Calculated properties

compound  space group  system  functional  result  experimental value
TaNbCo4  P-6m2  -2.4% biaxial strain in the (0001) plane  GGA-PBEsol  strain normal to the (0001) plane 1.869 %  -
MgZnSi₂O₆  Cm  -1% axial strain in the [010] direction  GGA-PBEsol  volume 10.2 Å³ per atom  -
Y₂Cl₃  C2/m  -  GGA-PBE  lattice constant b 3.845 Å; density 3.488 g/cm³; mean distance to the nearest neighbour 2.736 Å; β of the conventional cell 119.7 °; shortest distance from Cl to its first shell of neighbours 2.709 Å; longest distance from Cl to its first shell of neighbours 2.825 Å  a = 15.144, b = 3.825, c = 10.077 Å (powder, Guinier X-ray diffraction, on the paper's own axes)
spinel V₂AlO₄  Fd3̄m  -  GGA-PBEsol  density of states within about 0.4 eV of the Fermi level 0.592 states/eV per atom  -